DFT results

formula	space group	case	functional	remark	result	experimental value
trigonal BaInGeH	P3m1, No. 156	-	WC	doubtful: the gap is so narrow that the bands may be inverted	electron effective mass 0.04 m0	-
orthorhombic Nb2PtSi2	Immm, No. 71	-	HISS	-	electronic DOS in a window of about ±0.2 eV centered on the Fermi energy 0.260 states/eV per atom	-
trigonal RuIrNiAl3	P3m1, No. 156	-	DFT-PBEsol	-	electronic DOS in a window of about ±0.2 eV centered on the Fermi energy 0.449 states/eV per atom; arithmetic mean of the Voigt and Reuss shear moduli 89.18 GPa; VRH Young's modulus 234.7 GPa; elastic constant C11 358.4 GPa; elastic constant C12 150.2 GPa; elastic constant C13 124.2 GPa	-
tetragonal In2GeTe	I-42d, No. 122	+1.6% biaxial strain parallel to (001)	DFT-PBEsol	without LO-TO splitting	maximum zone-center phonon frequency (no LO-TO splitting) 232 1/cm	-
monoclinic Sc2InSbTe6	Cm, No. 8	-	r²SCAN+D3(BJ)	-	theoretical E_gap 0.16 eV	-
defect chalcopyrite CdGa2Se4	I-4	-	DFT-PBEsol	-	mean atomic volume 25.3 Å3/atom	volume = 25.28 Å³/atom (diffraction)
Cu2ZnBr4	P-42m	-	DFT-PBEsol	-	enthalpy of formation -0.62 eV per atom	-
orthorhombic La4Cu2LiZnSi4	Imm2, No. 44	-	DFT-PBEsol	-	electronic DOS in a window of about ±0.4 eV centered on the Fermi energy 0.580 states/eV per atom; arithmetic mean of the Voigt and Reuss shear moduli 43.41 GPa; VRH Young's modulus 109.7 GPa; frequency of the highest optical mode at Γ in the computed cell 483.6 1/cm; Poisson's ratio (Hill) 0.264; longitudinal acoustic velocity (polycrystalline average) 4.901 km/s	-